Calculations on BaPbSn$_2$O$_6$ (Amm2, #38) (+1% biaxial strain in the (001) plane) with PET-OMAD-S+D3(BJ) (machine-learned potential) (remark: without LO-TO splitting) yield a top optical phonon of 672 cm-1.
With PBEsol, we obtain for Sc$_2$AlGaSb$_4$ (P3m1, #156) (remark: doubtful) a mean electron mass of 1.08 m_e.
With PBE, we obtain for TlAlSe2 (I4/mcm) (+2.25% biaxial strain in the (100) plane) a calculated smallest direct gap of 0.554 eV.
With r²SCAN, we obtain for TaW$_4$Mo$_3$ (Cmmm, #65) a lattice constant a of 3.182 Å, a lattice constant b of 4.514 Å, a lattice constant c of 17.93 Å, a density of 15.53 g/cm³, a mean distance to the nearest neighbour of 2.734 Å and a shortest distance from Mo to its first shell of neighbours of 2.725 Å.
With PET-MAD-S 1.6 (machine-learned potential), we obtain for YSc (P-6m2) (-0.75% uniaxial strain along [0001]) a volume of 29.2 Å³/atom.
With PET-OMat-S (machine-learned potential), we obtain for Fe$_4$Pd (I4/mmm, #139) a shear modulus (Hill average) of 47.35 GPa and a Young's modulus (Hill average) of 129.9 GPa.
Calculations on Ge$_2$BiSb$_3$Te$_8$ (C222, #21) with PBE yield an energy of formation of -0.02 eV/atom.
Calculations on VNb$_2$TaSi$_4$ (Pmm2, #25) with PET-MAD-S 1.6 (machine-learned potential) (remark: doubtful: it relaxed to a cell whose proportions differ from the given one's by over 8%) yield a lowest optical phonon at the zone centre (negative if imaginary) of -55.05 cm⁻¹.
With revPBE, we obtain for NiAl$_2$ (P2$_1$/m, #11) a volume of 13.8 Å³/atom.
With MACE-MPA-0 (machine-learned potential), we obtain for CaCd$_2$As$_2$ (P$\bar{3}$m1, #164) (+3% biaxial strain in the (0001) plane) an energy relative to the unstrained cell of 14.66 meV/atom and a mean in-plane stress, positive in tension of 3.001 GPa.
With PBEsol, we obtain for scrutinyite-type tin dioxide (+1% biaxial strain in the (010) plane) a lattice constant a of 4.795 Å, a lattice constant b of 5.703 Å, a lattice constant c of 5.307 Å, a density of 6.899 g/cm³, a mean distance to the nearest neighbour of 2.049 Å and a shortest distance from O to its first shell of neighbours of 2.049 Å. In the lab, SnO2 (Pbcn) shows a = 4.714, b = 5.727, c = 5.214 Å (powder, X-ray diffraction, on the paper's own axes). In the lab, unstrained SnO2 (phase not stated) shows a density of 6950 kg/m³ (tetragonal).
Calculations on TiMo3CN3 (P3m1) with PET-OMAD-S (machine-learned potential) yield a volume of 9.8 Å³/atom.
With PBE, we obtain for ZrSiO$_4$ (zirconium silicate) (C2, #5) (on the lattice of GeSiO4) (remark: doubtful) a calculated smallest direct gap of 5.104 eV.
Calculations on Bi$_4$Sb$_2$Te$_5$Se (P3m1, #156) (+1% biaxial strain in the (0001) plane) with SevenNet-0+D3(BJ) (machine-learned potential) yield a volume of 32.4 Å³/atom.
Calculations on ZnTiIr2 (Fm-3m) (-2.4% biaxial strain in the (111) plane) with PBE (remark: doubtful) yield a density of states within about 0.2 eV of the Fermi level of 0.098 states/eV per atom.
With PET-OMAD-S (machine-learned potential), we obtain for β-nickel monoaluminide (+2% uniaxial strain along [111], other dimensions held) (remark: without LO-TO splitting) a top optical phonon of 294 cm-1.
Calculations on paraelectric lithium tantalate with PBEsol yield a volume of 10.5 Å³/atom. Experiment gives LiTaO3 (R3c) a volume of 10.56 Å³/atom (diffraction).
With PBEsol, we obtain for Pd$_2$Ni$_2$SiGe$_3$ (Pm, #6) a volume of 14.2 Å³/atom.
Calculations on In$_2$ScAlN$_4$ (Cm, #8) with PBE yield a lowest optical phonon at the zone centre (negative if imaginary) of 103.5 cm⁻¹.
Calculations on ZrTaSiGe (Pmmm, #47) with PBE yield a volume of 17.6 Å³/atom.
With r2SCAN+rVV10, we obtain for ZrTiTa$_2$Ir$_4$Si$_4$ (Pm, #6) a density of states within about 0.4 eV of the Fermi level of 0.465 states/eV per atom.
With PET-OMAD-S (machine-learned potential), we obtain for MgZnW$_2$O$_8$ (P2, #3) a volume of 11.0 Å³/atom.
Calculations on AlBAs$_2$ (P$\bar{6}$m2, #187) with rVV10 yield a density of 3.194 g/cm³, a mean distance to the nearest neighbour of 2.210 Å, a lattice constant a of 3.827 Å and a mean distance from the As site to its 3 nearest neighbours of 2.210 Å.
Calculations on GeSi2C3 (P3m1) with HSE06@PBE yield a calculated band gap of 1.82 eV.